Task: estimate the GW (G0W0 from HSE06) result for COTe in R3m.
Answer: theoretical minimum direct band gap 6.357 eV

Q: What does MS0 give for ClGeH<sub>3</sub> in Cmc2<sub>1</sub> (at a pressure of 4 GPa)?
A: The theoretical VBM–CBM gap is 5.28 eV.

Task: estimate the PBEsol result for AlAs<sub>7</sub>B<sub>6</sub> in R3.
Answer: θ<sub>D</sub>^el 605.6 K

Task: estimate the r²SCAN result for CrRb<sub>3</sub>Te<sub>4</sub> in I-43m (-1.5% (001) biaxial strain).
Answer: density of states N(E) averaged over approximately E<sub>F</sub> ± 0.2 eV 0.628 states/eV per atom, spin polarisation in the vicinity of the Fermi level 98.18 %, largest on-site spin moment 2.390 Bohr magnetons, elastic strain energy 1.502 meV/atom and average in-plane normal stress (+ tensile, − compressive) -0.409 GPa

Task: estimate the r²SCAN result for Nb8Ni3Pd in C2/m.
Answer: mean Pd-site bond distance (CN = 12) 2.781 Å

Q: What does rev-vdW-DF2 give for WRe2S2Se4 in P3m1?
A: The density of states N(E) averaged over approximately E<sub>F</sub> ± 0.2 eV is 0.532 states/eV per atom.

Q: What does DD-r²SCANH give for Al<sub>2</sub>GaInN<sub>4</sub> in C2/m?
A: The theoretical minimum direct band gap is 3.861 eV.

Task: estimate the DD-RSH-CAM result for CuF<sub>6</sub>Y in R-3.
Answer: magnetic moment per atom 0.25 μB per atom

Q: What does rev-vdW-DF2 give for alpha-MoO<sub>3</sub> in Pnma (+0.8% (100) biaxial strain)?
A: The elastic strain energy is 1.037 meV/atom and the average in-plane normal stress (+ tensile, − compressive) is 1.705 GPa.

Q: What does r²SCAN give for PdNiCuSn in Pmmm?
A: The maximum first-shell Cu–neighbour separation r<sub>max</sub> is 2.747 Å.

Q: What does PBEsol give for Al6N5As in R3 (+1% biaxial strain in the (0001) plane, other dimensions held)?
A: The reciprocal of the direction-averaged inverse hole effective mass is 0.754 m₀, the elastic strain energy is 2.934 meV/atom and the average in-plane normal stress (+ tensile, − compressive) is 3.916 GPa.

Task: estimate the PET-OMAD-S (machine-learned potential) result for orthorhombic CaO<sub>3</sub>Zr in Pnma (uniaxially strained by +1.6% along [010]).
Answer: cell volume per atom 12.8 A^3/atom
When unstrained CaO3Zr (Pnma) is measured, the volume is 12.87 Å³/atom (diffraction).

Task: estimate the LDA result for CNb<sub>2</sub>S MAX phase (remark: doubtful: it includes the strain energy of another functional's geometry).
Answer: enthalpy of formation -1.03 eV per atom

Task: estimate the HSE06+D3 result for CO<sub>2</sub> in P4<sub>2</sub>/mnm (at a pressure of 0.5 GPa).
Answer: theoretical VBM–CBM gap 8.35 eV

Task: estimate the TM result for Ti6MnSb2 in P-62m.
Answer: theoretical VBM–CBM gap 0.00 eV

Q: What does WC give for chalcopyrite As<sub>2</sub>CdSn (+1.5% (110) biaxial strain)?
A: The reflectance (589 nm) is 37.77 %, the 589 nm refractive index is 3.296, the imaginary refractive index (589 nm) is 1.652, the 193 nm refractive index is 1.009 and the imaginary refractive index (193 nm) is 2.271.
Experiment gives unstrained As2CdSn (I-42d) a refractive index of 3.7 (experimental value quoted from a compilation).

Q: What does r²SCAN+SOC give for CuNb2Sb3 in P-4m2?
A: The cell volume per atom is 19.8 A^3/atom.

Task: estimate the PBEsol result for Nb<sub>5</sub>V<sub>4</sub>W in P4/mmm.
Answer: density of states N(E) averaged over approximately E<sub>F</sub> ± 0.2 eV 1.584 states/eV per atom

Q: What does BEEF-vdW give for CuNa<sub>2</sub>S<sub>4</sub>Sb in Pmm2?
A: The density of states N(E) averaged over approximately E<sub>F</sub> ± 0.4 eV is 0.503 states/eV per atom, the spin polarisation in the vicinity of the Fermi level is -27.31 % and the largest on-site spin moment is 0.296 Bohr magnetons.

Q: What does r²SCAN give for Br<sub>5</sub>In<sub>2</sub>K<sub>3</sub> in I4/mmm (-3.6% (100) biaxial strain)?
A: The reciprocal of the direction-averaged inverse hole effective mass is 0.456 m₀, the elastic strain energy is 9.328 meV/atom and the average in-plane normal stress (+ tensile, − compressive) is -1.177 GPa.

Task: estimate the GFN1-xTB (tight binding) result for Nb<sub>8</sub>V in I4/mmm.
Answer: lowest zone-center optical phonon frequency (negative if imaginary) 70.16 cm^-1

Q: What does r²SCAN give for PbGeTeO6 in P-6c2?
A: The reciprocal of the direction-averaged inverse hole effective mass is 0.719 m₀.

Task: estimate the PBEsol result for GaTiZn in P6<sub>3</sub>/mmc.
Answer: cell volume per atom 14.8 A^3/atom

Q: What does r²SCAN give for AsIrZr in P4/nmm?
A: The cell volume per atom is 20.1 A^3/atom.

Task: estimate the r²SCAN result for AuBr3 in R-3m.
Answer: cell volume per atom 30.5 A^3/atom
In the lab, AuBr3 (P21/c) shows a volume of 30.66 Å³/atom (diffraction).

Q: What does CHGNet 0.3.0 (machine-learned potential) give for CuMnSc<sub>2</sub>Si<sub>4</sub> in Amm2 (-1.2% (001) biaxial strain)?
A: The cell volume per atom is 14.4 A^3/atom.

Q: What does rVV10 give for MoBr4 in C2/m (+1.6% uniaxial strain along [001])?
A: The cell volume per atom is 27.7 A^3/atom.

Task: estimate the r²SCAN result for VTa3C3Si in R3m.
Answer: enthalpy of formation -0.53 eV per atom

Q: What does LDA give for CNNaO in R3m ((0001) in-plane biaxial strain of +2.4%, no out-of-plane cell relaxation)?
A: The reciprocal of the direction-averaged inverse hole effective mass is 2.224 m₀, the elastic strain energy is 2.941 meV/atom and the average in-plane normal stress (+ tensile, − compressive) is 1.429 GPa.

Task: estimate the r²SCAN result for Hg<sub>2</sub>S<sub>5</sub>SnZn<sub>2</sub> in C222<sub>1</sub>.
Answer: theoretical minimum direct band gap 0.970 eV

Q: What does r²SCAN give for CrRu2MgZn in Pmmn (+0.75% biaxial strain in the (100) plane)?
A: The density of states N(E) averaged over approximately E<sub>F</sub> ± 0.4 eV is 0.688 states/eV per atom, the elastic strain energy is 0.986 meV/atom and the average in-plane normal stress (+ tensile, − compressive) is 1.482 GPa.

Q: What does r²SCAN give for Ir<sub>4</sub>RuSi<sub>5</sub> in Cmmm?
A: The theoretical VBM–CBM gap is 0.00 eV.